First-principles data

r2SCAN gives CuAlSn2O6 in R3 (at 16 GPa) a calculated band gap of 0.00 eV.
PBEsol0 predicts that baddeleyite (zirconium dioxide) (uniaxial strain ε = -2.4% along [010]) has a calculated band gap of 6.08 eV. As measured, unstrained ZrO2 (P21/c) has a band gap of 5.5 eV.
r2SCAN+rVV10 gives I2O2Pb2Sr in C2/m (+3% biaxial strain parallel to (001)) a calculated band gap of 2.72 eV.
DD-PBE0 predicts that F6PbZn in R-3 has a calculated band gap of 4.54 eV.
HISS gives CdP4Zn in Pc a calculated band gap of 2.42 eV.
PBEsol+D3(BJ) gives La4N2S3 in C2/c (uniaxial strain ε = +3% along [010]) a calculated band gap of 1.70 eV.
HSE12s gives nickel germanide in P213 a calculated band gap of 0.00 eV.
HSE06 gives BiO2Rb in C2/c a calculated band gap of 3.02 eV.
r2SCAN predicts that HfMgPtRh in I-4m2 has a calculated band gap of 0.00 eV.
PBEsol predicts that C40 chromium disilicide (-1% biaxial strain parallel to (0001)) has a calculated band gap of 0.36 eV. In experiments on unstrained CrSi2 (P6222), the band gap is 0.3 eV (approximate).
LDA gives Cu2NiSn4 in C2/m (uniaxial strain ∥ [001]: +2%, transverse dimensions constant) a calculated band gap of 0.00 eV.
HISS predicts that silicon carbide in P3m1 has a calculated band gap of 3.17 eV. When SiC (α, P63mc) is measured, the band gap is 2.99 eV (300 K).
PBEsol predicts that Al3N4Y in I-42m has a calculated band gap of 2.44 eV.
PBEsol predicts that Ba3Lu2O7 in I4/mmm (-1% biaxial strain parallel to (110)) has a calculated band gap of 0.00 eV.
HSEsol gives S8Sn2TiW in C2/m a calculated band gap of 0.00 eV.
LAK predicts that MgZnO2 in R3m (at 10 GPa) has a calculated band gap of 2.56 eV. Experimentally, Mg0.5Zn0.5O (alloy) has a band gap of 4.5 eV (film, metastable solid solution).
GW (G0W0@HSE06) gives BrCsF2 in Pnnm ((010) in-plane biaxial strain of +1.5%, no out-of-plane cell relaxation) a calculated band gap of 8.13 eV.
RS-DDH gives CsNa2O4Sb in I-42m a calculated band gap of 5.85 eV.
optB86b-vdW predicts that AsCa2F in Pmmn has a calculated band gap of 1.04 eV.
HSE06 predicts that Ga3AlP2Bi2 in P3m1 has a calculated band gap of 0.00 eV.
vdW-DF-cx predicts that Bi3La3SeTe2Y3 in Cm (at p = 4 GPa) has a calculated band gap of 0.00 eV.
vdW-DF-cx predicts that Sc2PdCu in P4/mmm has a calculated band gap of 0.00 eV.
HSE06 predicts that CaInLiSc in F-43m (keeping the CaMgScIn lattice) has a calculated band gap of 0.00 eV.
HSE06 gives Nb3VW2 in P3m1 a calculated band gap of 0.00 eV.
PBEsol gives RhTa2V in P4/mmm a calculated band gap of 0.00 eV.
HSE06 gives double perovskite Ba2O6SbY a calculated band gap of 5.68 eV.
GAM gives CaMg2S3 in C2/m a calculated band gap of 3.16 eV.
MGGAC gives AlGa2N2P in Imm2 a calculated band gap of 0.58 eV.
HSE06 gives Sn2TiS3Se3 in P3m1 a calculated band gap of 0.98 eV.
HSE06 predicts that CdZnS2 in R3m (+1.5% shear strain between [0001] and [11-20]) has a calculated band gap of 2.38 eV.
r2SCAN+SOC gives IrPd3Al4 in P4/mmm a calculated band gap of 0.00 eV.
BLYP gives SrLaAuSTe2 in Cmcm (+1.6% biaxial strain in the (001) plane) a calculated band gap of 0.78 eV.